Sn2GeSe6, two-dimensional structure, strained +3% along both in-plane axes / DFT-PBE / calculated band gap 0.63 eV
α-Al2O3 (R-3c), -1.2% biaxial strain in the (0001) plane / DFT (LDA) / calculated band gap 6.55 eV [measured: unstrained Al2O3 (α, R-3c): band gap 8.7 eV (single crystal)]
Hf2Ti3N5 (C2/m), +2% biaxial strain in (001), no Poisson relaxation / DFT-r2SCAN / calculated band gap 0.00 eV
GeSi3O8 (P2/m), +2% biaxial strain in (010), no Poisson relaxation / DFT-PBE / calculated band gap 3.47 eV
LaIBr (P-3m1), P-3m1-ordered, unlike-pair fraction 10% / optB88-vdW / calculated band gap 0.00 eV
orthorhombic iridium monosilicide / LDA (VWN) / calculated band gap 0.00 eV
ZrTaN2 (P4/mmm) / DFT-PBEsol / calculated band gap 0.00 eV
rocksalt gallium nitride / DFT-PBEsol / calculated band gap 0.52 eV [measured: GaN (phase not stated): band gap 3.4 eV (direct, approximate)]
CsLiNb2O6 (R3m) / DFT-PBE / calculated band gap 2.99 eV
monoclinic zirconium dioxide (P21/c), under uniaxial strain of -1% in the [001] direction / DFT-PBE / calculated band gap 3.61 eV [measured: unstrained ZrO2 (P21/c): band gap 5.5 eV]
GaAlN2 (P3m1), under biaxial strain of -0.75% in the (0001) plane / HSE06@PBE / calculated band gap 4.03 eV
Hf5Co4Ni (P4/mmm), under biaxial strain of +2% in the (001) plane / DFT-PBEsol / calculated band gap 0.00 eV